At the PBEsol level, cubic CdF2 shows a static permittivity of 8.8. Measurements on it find a static permittivity of 8 (cubic fluorite, radio-frequency impedance). According to PBE0, orthorhombic GdFeO3 has a static permittivity of 27.3. At the HSEsol level, CTGS (Ca3Ga3TaSi2O14) shows a static permittivity of 26.0. In the lab, it shows a static permittivity of 18.2 (langasite type, ordered, single crystal, along a, 298 K). At the PBE level, ZnAl2O4 spinel in Fd-3m shows a static permittivity of 9.5. Experiment gives ZnAl2O4 (Fd-3m) a static permittivity of 8.5 (spinel, ceramic, microwave frequency). At the HSE06 level, KTP-type RbTiO(AsO4) shows a static permittivity of 15.6. At the HSEsol level, Bi12GeO20 in I23, cubic shows a static permittivity of 35.3. In experiments on it, the static permittivity is 38 (298 K, clamped). At the r2SCAN+D4, with PBEsol+U's ε∞ level, Co4Nb2O9 in P-3c1, trigonal shows a static permittivity of 20.7. As measured, Co4Nb2O9 (P-3c1) has a static permittivity of 11 (ceramic, at microwave frequency). According to r2SCAN+D4, Li2SO4·H2O in P21 has a static permittivity of 5.8. In experiments on it, the static permittivity is 5.6 (298 K, component 11). According to PBE+U, scheelite-type PbMoO4 has a static permittivity of 37.8. In experiments on it, the static permittivity is 40 (wulfenite, along c, mineral, radio to microwave frequency). At the HSEsol level, grossular (Ca3Al2Si3O12) shows a static permittivity of 8.5. Measurements on it find a static permittivity of 7.6 (grossularite garnet). According to PBE0, rock-salt SrS in Fm-3m, cubic has a static permittivity of 10.6. Experiment gives it a static permittivity of 9.4. At the PBEsol+U level, CdCl2-type NiI2 in R-3m (remark: on the crystal relaxed again in that, with a U of 6.2 eV on Ni) shows a static permittivity of 7.8. As measured, NiI2 (R-3m) has a static permittivity of 6.2 (along c, infrared reflectivity).